First-principles data

Compound & Space group & Case & Method & Result & experiment \\
\hline
SiP & R3m, no. 160 & - & r2SCAN+D3(BJ) & volume per atom 20.3 Å3/atom & SiP (Cmc21): volume = 20.64 Å³/atom (293 K, diffraction) \\
Sn$_7$Si & I$\bar{4}$2m, no. 121 & - & SCAN+rVV10 & volume per atom 25.9 Å3/atom & - \\
Al$_3$WNb$_2$ & R$\bar{3}$m, no. 166 & - & r2SCAN & average DOS within approximately ±0.2 eV of the Fermi level 0.578 states/eV per atom; ħω_p (directional average) 3.852 eV; intraband plasma energy for polarisation parallel to the basal plane 3.641 eV; c-axis Drude plasma frequency 4.244 eV; ρ$_{0λ}$ averaged over transport directions 14.28 10⁻¹⁶ Ω m²; basal-plane ρλ 15.55 10⁻¹⁶ Ω m² & - \\
W3Rh2Pt & P3m1 & - & LDA+SOC & average DOS within approximately ±0.2 eV of the Fermi level 0.931 states/eV per atom & - \\
RuP4 & C2221 & - & PBEsol & average electron effective mass 0.33 m_0 & - \\
Ga2NAs & P3m1 & +1% biaxial strain in the (0001) plane, other dimensions held & PBEsol & phonon-limited in-plane resistivity ρ$_{ab}$ at 300 K 37.90 μΩ cm; 300 K lattice-scattering resistivity along c 70.31 μΩ cm; electron-phonon coupling parameter 0.271; mean free path of electrons at 300 K 11.49 nm & - \\
beta-Al2TiO5 & Cmcm & -2.4% uniaxial strain along [010] & r2SCAN & longest O bond length in the first coordination shell 2.140 angstrom; average transverse strain 0.555 % & - \\
Heusler SnPd$_2$Sc & - & +2% uniaxial strain along [001] & CHGNet 0.3.0 (machine-learned potential) & volume per atom 18.0 Å3/atom & unstrained SnPd2Sc (Fm-3m): volume = 17.19 Å³/atom (diffraction) \\
RbCsHOBr & Cm, no. 8 & - & r2SCAN & lowest ω$_{opt}$(Γ) (< 0 if imaginary) 26.94 cm-1; mean clamped-ion dielectric constant 2.445; zero-frequency electronic refractive index (directional average) 1.564 & - \\
RbF$_2$ & I4/mmm, no. 139 & +1% uniaxial strain along [100] & AM05 & volume per atom 19.5 Å3/atom & - \\
W$_2$ZrTa$_3$C$_3$ & P3m1, no. 156 & - & PBEsol & average DOS within approximately ±0.2 eV of the Fermi level 0.481 states/eV per atom & - \\
NaInI4 & I-4 & - & MACE-MPA-0 (machine-learned potential) & bulk elastic modulus 5 GPa & - \\